Simulation summary

PET-MAD-S 1.6 (machine-learned potential) gives InGa2AlP4 (Cm, #8) (biaxially strained by +2% in the (010) plane) an energy relative to the unstrained cell of 8.292 meV/atom and a mean in-plane stress, positive in tension of 3.034 GPa.
GGA-PBE gives Hf3VCN3 (Amm2) (no spin) a density of states within about 0.4 eV of the Fermi level of 0.410 states/eV per atom and an energy relative to the ferromagnetic start of 28.89 meV per V atom.
r2SCAN+rVV10 gives W4S7Se (P3m1) (+1.6% biaxial strain in the (0001) plane) a volume of 18.9 Å³ per atom.
GGA-PBE predicts that ZrNbN2 (P-6m2, #187) has a formation energy of -1.50 eV per atom.
MACE-MPA-0 (machine-learned potential) predicts that InP (indium phosphide) (I4/mcm, #140) has a volume of 21.4 Å³ per atom. As measured, InP (F-43m) has a volume of 25.03 Å³/atom (diffraction).
HSE06@PBE gives MgCdSn2O6 (R3, #146) (at 10 gigapascals) a theoretical band gap of 3.65 eV.
GGA-PBE predicts that NiAl (nickel monoaluminide) (P213, #198) has a formation energy of -0.64 eV per atom. Measurements on NiAl (cubic, Pm-3m) find a formation enthalpy of -118.4 kJ/mol (298 K).
HSE06 predicts that InGa4P4Sb (R3m, #160) has a theoretical smallest direct gap of 0.401 eV.